Calculated properties

Ba3C (P63/mcm), Zr substituting for Ba, 16.7% Zr
functional: DFT (PBE)
electronic density of states near the Fermi level (within about 0.4 eV): 1.030 states/eV per atom

ordered PdGe₀.₅Si₀.₅ (#31), (100)-oriented surface, 3.5 Å slab
functional: PET-OMAD-S (machine-learned potential)
surface energy per unit area: 1.29 J/m2

Ti₄CN (#119), (100)-oriented surface, 4.2 Å slab
functional: DFT (PBEsol)
mean nearest-neighbour (NN) spacing: 2.058 Å
vertical distance between the film's topmost and bottommost nuclei: 2.398 Å
shortest interatomic distance d_min: 2.032 Å

Co (#225)
functional: DFT (PBE)
electronic density of states near the Fermi level (within about 0.4 eV): 1.146 states/eV per atom
spin polarization near E_F: -59.32 %
largest atomic spin magnetic moment: 1.628 μB
experiment: Co (cubic close-packed (fcc), nanocrystalline, Fm-3m): ordered moment 1.8 μB (film, 21.6 nm, for Co, 300 K, SQUID magnetometry)

MoNi4 (I4/m), (110) surface, 8.1 Å film
functional: MACE-MPA-0 (machine-learned potential)
surface energy per unit area: 2.77 J/m2

PdAs2 (Pa-3)
functional: DFT (PBE)
cell length a: 6.077 Å
ρ_calc: 7.584 g cm⁻³
mean nearest-neighbour (NN) spacing: 2.484 Å
shortest interatomic distance d_min: 2.458 Å
experiment: a = 5.98 Å (pyrite), density 7.94 g/cm³ (pyrite, 298 K)

Be₃ZnO₄, (010)-oriented film, ~10 Å thick, indexed on the ordered crystal's axes, outermost O replaced by Se
functional: DFT (PBE)
remark: doubtful
work function: 5.16 eV

ordered In₀.₂Ga₀.₄Al₀.₄As (#160)
functional: DFT (PBEsol)
E_f: -0.32 eV/atom